Calculated properties

[PBEsol] rhombohedral ordered Si₀.₅Ge₀.₅ (No. 166), Sb substituting for Ge (Sb_Ge), 1-in-14 replacement (remark: doubtful): energy of substitution = 0.90 eV
[PBEsol] rhombohedral ordered Si₀.₇₅Ge₀.₂₅O₂ (No. 148), Al substituting for Si (Al_Si), 1-in-6 replacement: energy of substitution = 0.46 eV
[r²SCAN] TiNb2TaC4 (P2/m): near-Fermi-level density of states (DOS, window half-width ≈ 0.4 eV) = 0.321 states/eV per atom
[PBE+D3(BJ)] β-bismuth monoiodide (No. 12), Se substituting for Bi (Se_Bi) (5-fold site), 1-in-12 replacement: a-axis lattice constant = 14.31 Å, lattice constant b = 4.434 Å, cell parameter along the c axis = 10.42 Å, doped-site bond distance d_avg, averaged over the 5 nearest neighbours = 3.219 Å, ΔV/V (per-atom volumes) = -1.792 %
[LDA] orthorhombic MoReS₄ (No. 51), free-standing 2D crystal, number of layers: 1: work function φ = 4.76 eV
[rSCAN] monoclinic ordered W₀.₅Mo₀.₅Se₂ (No. 12), free-standing 2D crystal, N = 2 layers: calculated bandgap = 1.36 eV [measured: W0.5Mo0.5Se2 (monolayer, P63/mmc): optical gap 1.57 eV (monolayer, 300 K, photoluminescence)]
[PBEsol] L12 Fe₃Pt (No. 221), (111) slab, 8.5 Å slab: work function φ = 5.03 eV
[SevenNet-0+D3(BJ) (machine-learned potential)] CuPt-ordered In₀.₅Ga₀.₅As (No. 160), neutral In-on-As antisite (In_As) (next to 1 Ga and 3 In), 28-atom supercell, referenced to the pure elements: defect formation energy = 1.34 eV
[PBE0] trigonal ordered MoSe₀.₅Te₁.₅ (No. 156): calculated largest energy gap near the Fermi level = 1.736 eV, calculated gap between the highest occupied and lowest unoccupied levels = 1.736 eV
[AM05] trigonal ordered Sn₀.₂₅Ge₀.₆₂₅Si₀.₁₂₅ (No. 156), P substituting for Ge (P_Ge) (site 1 of 5), dopant: P, 20%: near-Fermi-level density of states (DOS, window half-width ≈ 0.4 eV) = 0.339 states/eV per atom
[PBEsol] AgTaO3 (R-3c), neutral Ta vacancy, 40-atom cell, from the pure elements: defect formation energy = 12.72 eV
[PBE] monoclinic ordered Al₀.₄In₀.₄Ga₀.₂P (No. 6): average distance from In to its 4 nearest neighbors = 2.548 Å, average distance from Al to its 4 nearest neighbors = 2.396 Å
[PBE+D3(BJ)] rhombohedral ordered In₀.₅Ga₀.₅S (No. 160), free-standing 2D crystal, N = 4 layers: nearest-neighbor distance averaged over all atoms = 2.446 Å, vertical distance between the top and bottom atoms = 28.55 Å, average layer-to-layer distance = 7.870 Å
[r²SCAN] monoclinic ordered NiP₀.₅As₀.₅ (No. 12) (remark: doubtful: it includes the strain energy of another functional's geometry): formation energy from the elements = -0.36 eV per atom
[PBE] thortveitite-type indium germanate (No. 12), (110) slab, 10.6 Å slab: calculated minimum vertical band gap = 1.685 eV [measured: bulk In2Ge2O7 (C2/m): band gap 4.43 eV]
[rVV10] hexagonal ordered W₀.₂₅Mo₀.₇₅S₂ (No. 187), O substituting for S (O_S) (site 1 of 4), 1-in-24 replacement: energy of substitution = -1.30 eV
[LDA] breithauptite (nickel antimonide): volume per atom = 16.6 Å3/atom [measured: volume 17.28 Å³/atom (diffraction)]
[PBE0@PBE] cubic aluminum nitride (No. 216), (110) slab, 4.7 Å slab: E_vac − E_VBM = 6.48 eV [measured: AlN (P63mc): ionisation energy 9.5 eV (air-exposed epitaxial film, unchanged after sputter and anneal, synchrotron ARUPS)]
[LDA] rhombohedral Mg₂TiGeO₆ (No. 146), neutral native Ti interstitial (Tiᵢ), simulation box of 40 atoms: displacement d_max of the most displaced host atom = 0.420 Å
[PBE] triclinic ordered Si₁.₅Ge₀.₅N₂O (No. 1): formation energy from the elements = -1.35 eV per atom
[r2SCAN+D3(BJ)] tetragonal LaSbTe (No. 129), neutral vacancy on the La sublattice (V_La), 24-atom supercell, referenced to the pure elements (remark: doubtful: it includes the strain energy of another functional's geometry): defect formation energy = 6.88 eV
[PBEsol] Hf2TaC3 (C2/m), (100) surface, 20.4 Å film: work function φ = 3.78 eV
[PET-MAD-S 1.6 (machine-learned potential)] monoclinic ordered Sn₀.₅Ge₀.₅S₀.₅Te₀.₅ (No. 8): formation energy from the elements = -0.21 eV per atom
[PBEsol] emplectite CuBiS₂, (010) slab, 3.9 Å slab: nearest-neighbor distance averaged over all atoms = 2.278 Å, height difference between the highest and lowest nuclei in the film = 2.584 Å, separation of the closest pair of atoms = 2.204 Å